- La6In2N (Fm-3m): PET-OMat-S (machine-learned potential) mean atomic volume 30.3 A^3/atom
- FePt2Ni8 (C2/m): GGA-PBEsol mean atomic volume 11.4 A^3/atom
- LuScMnFe3C4 (C2): r²SCAN mean atomic volume 10.6 A^3/atom
- Na3LiPtO4 (Cm): HSE mean atomic volume 13.1 A^3/atom
- MgCd4S3TeSe (Pm): PET-OMAD-S (machine-learned potential) mean atomic volume 26.8 A^3/atom
- In3SnBi (P21/m): r²SCAN mean atomic volume 28.6 A^3/atom
- Cs2BaZn2S4 (C2/m): optB88-vdW mean atomic volume 29.6 A^3/atom
- Y4PtCu3 (Pmm2): r²SCAN mean atomic volume 21.7 A^3/atom
- Ba2MnN4 (Fmmm): SevenNet-l3i5 (machine-learned potential) mean atomic volume 16.4 A^3/atom
- Tl2SeSO4F2 (Pm): r²SCAN mean atomic volume 19.3 A^3/atom
- Y3Ga2SnGe (Cm): WC mean atomic volume 22.8 A^3/atom
- Fe12CoNiPt2 (I4/mmm): PET-OMat-S (machine-learned potential) mean atomic volume 12.3 A^3/atom
- Hf2ZrRu9C3 (P-3m1): GGA-PBEsol mean atomic volume 13.2 A^3/atom
- NbIr (P21/m): SevenNet-l3i5 (machine-learned potential) (remark: doubtful: it relaxed to a cell whose proportions differ from the given one's by over 8%) mean atomic volume 16.4 A^3/atom; vs experiment: NbIr (P4/mmm): volume = 15.68 Å³/atom (diffraction)
- Co2Ni2Cu3 (R-3m): r²SCAN mean atomic volume 11.0 A^3/atom
- TiRu2Ni (P4/mmm): r2SCAN+rVV10 mean atomic volume 13.0 A^3/atom
- RbNaZnS2 (C2/c): HSE mean atomic volume 25.7 A^3/atom
- Hf2Cu2SnSiP2 (P-4m2): GGA-PBEsol mean atomic volume 15.6 A^3/atom
- IrAlF6 (R-3): r2SCAN+rVV10 mean atomic volume 11.0 A^3/atom
- GeSi5 (R32): r²SCAN mean atomic volume 20.5 A^3/atom
- GaAl4As2Sb3 (Cm): HSE mean atomic volume 26.6 A^3/atom
- CsAu2P (Cmcm): N12 mean atomic volume 31.7 A^3/atom
- YNp3H8 (Pm-3m): GGA-PBEsol mean atomic volume 11.5 A^3/atom
- Zr2TaGe6 (C222): r2SCAN+rVV10 mean atomic volume 17.2 A^3/atom
- CoCr2Te4 (C2/m): GGA-PBEsol mean atomic volume 21.3 A^3/atom
- MgNi6In5 (C2/m): GGA-PBEsol mean atomic volume 14.7 A^3/atom
- HfTaSi (I4/mmm): GGA-PBEsol mean atomic volume 17.4 A^3/atom
- La2Cu4AsP3 (Amm2): MACE-MPA-0 (machine-learned potential) mean atomic volume 17.5 A^3/atom
- CsKNa2Se2 (P21/m): GGA-PBEsol mean atomic volume 30.7 A^3/atom
- Nb3ReSe8 (Cm): rev-vdW-DF2 mean atomic volume 21.3 A^3/atom
- Sc6Bi2SbSe3 (C2/m): optPBE-vdW mean atomic volume 23.7 A^3/atom
- NbRu3 (P63/mmc): SevenNet-l3i5 (machine-learned potential) mean atomic volume 15.0 A^3/atom